Calculated properties

rhombohedral HfNb2TiSi4 [R3m] by MACE-MPA-0 (machine-learned potential) -> cell volume per atom 17.1 Å3/atom
rhombohedral Mg2SiGeO6 [R3] by r2SCAN -> cell volume per atom 9.1 Å3/atom
orthorhombic MgZnSn2H6 [Amm2] by rev-vdW-DF2 -> cell volume per atom 18.1 Å3/atom
orthorhombic CuSbF2Br2 [Pmn21] by PBE+D3(BJ) -> cell volume per atom 20.0 Å3/atom
rock-salt hafnium(IV) carbide [Fm-3m] by PBE -> cell volume per atom 12.5 Å3/atom
CuAl2 [I4/mmm], +1.2% biaxial strain in the (001) plane by r2SCAN -> cell volume per atom 14.4 Å3/atom [experiment: unstrained CuAl2 (I4/mcm): volume = 14.96 Å³/atom (diffraction)]
orthorhombic Ta2P3 [Pnma] by PET-OMAD-S (machine-learned potential) -> cell volume per atom 15.5 Å3/atom
δ1-molybdenum mononitride, -2% [1-100] uniaxial strain by r2SCAN -> cell volume per atom 10.0 Å3/atom [experiment: unstrained MoN (P63mc): volume = 10.01 Å³/atom (diffraction)]
orthorhombic ordered Sc0.8In0.2N [Immm] by PET-MAD-S 1.6 (machine-learned potential) -> cell volume per atom 11.6 Å3/atom
orthorhombic CoCuAl [Imma], at 12 GPa by MACE-MPA-0 (machine-learned potential) -> cell volume per atom 11.8 Å3/atom
PbZnSnSe4 [I-4] by r2SCAN -> cell volume per atom 31.5 Å3/atom
trigonal ordered Cd0.875Zn0.125Se [P3m1] by r2SCAN -> cell volume per atom 28.1 Å3/atom
tetragonal TaAgCo2 [P4/mmm] by PBE -> cell volume per atom 13.7 Å3/atom
trigonal CuBiSe2 [P3m1] by PBE -> cell volume per atom 28.2 Å3/atom
tetragonal BaPbHfZrO6 [I-4] by PBEsol -> cell volume per atom 14.2 Å3/atom
trigonal caesium antimony iodide [P-3m1] by PET-OMat-S (machine-learned potential) -> cell volume per atom 49.6 Å3/atom [experiment: volume = 46.04 Å³/atom (diffraction)]